First-principles data

| Formula | Space group | Case | expt. | Theory | Remark | Result |
|---|---|---|---|---|---|---|
| Cs2AgSbCl6 double perovskite | Fm-3m | +2% biaxial strain in the (110) plane | unstrained Cs2AgSbCl6 (Fm-3m): volume = 30.32 Å³/atom (213 K, diffraction) | r²SCAN | - | cell volume per atom 31 Å³ per atom |
| tetragonal lanthanum oxytelluride | I4/mmm, no. 139 | - | - | GGA-PBEsol | - | theoretical band gap 2.0 eV |
| T′-La2CuO4 | I4/mmm | +1.5% shear strain between [100] and [001] | - | GGA-PBEsol | doubtful | DOS within ~0.2 eV of EF 0.132 states/eV per atom |
| HfMoCN | P3m1 | - | - | DFT-LDA | - | DOS within ~0.2 eV of EF 0.345 states/eV per atom; ⟨vF⟩ 4.054 10⁵ m/s |
| rhombohedral SrCaO2 | R-3m, no. 166 | - | - | DFT-LDA | - | lattice parameter a 3.462 Å; cell parameter along the c axis 17.02 Å; mass per unit volume 4.504 g/cm^3; average distance from each atom to its closest neighbor 2.427 Å |
| Li4Co3OF8 | Cm | +2% biaxial strain in the (100) plane | - | SevenNet-0 (machine-learned potential) | - | cell volume per atom 10 Å³ per atom |
| rhombohedral MgZn4Se3Te2 | R3m, no. 160 | - | - | SevenNet-l3i5 (machine-learned potential) | - | VRH shear modulus G 19.31 GPa; isotropic Young's modulus in the Voigt–Reuss–Hill (VRH) scheme 51.03 GPa; elastic modulus C11 77.28 GPa; elastic modulus C12 34.55 GPa; elastic modulus C13 29.07 GPa; elastic modulus C33 88.05 GPa |
| orthorhombic Ag2Au2SSe | Amm2, no. 38 | - | - | SevenNet-0 (machine-learned potential) | - | VRH shear modulus G 9.24 GPa; isotropic Young's modulus in the Voigt–Reuss–Hill (VRH) scheme 25.15 GPa |
| trigonal TiMo4Cr3N8 | P3m1, no. 156 | at 4 GPa | - | r²SCAN | - | cell volume per atom 9 Å³ per atom |
| tetragonal hafnium orthosilicate | I41md, no. 109 | at 15 GPa | HfSiO4 (I41/amd) at ambient pressure: volume = 10.73 Å³/atom (diffraction) | GGA-PBE | - | cell volume per atom 10 Å³ per atom |
| cubic SnN | Fm-3m, no. 225 | - | - | WC | - | cell volume per atom 14 Å³ per atom |
| monoclinic NbCr2RuCN | Pm, no. 6 | +1% biaxial strain in the (001) plane | - | GGA-PBE | - | DOS within ~0.4 eV of EF 0.699 states/eV per atom; energy difference ΔE with respect to the unstrained lattice 2.851 meV atom⁻¹; half-trace of the in-plane stress tensor (compression negative) 4.002 GPa |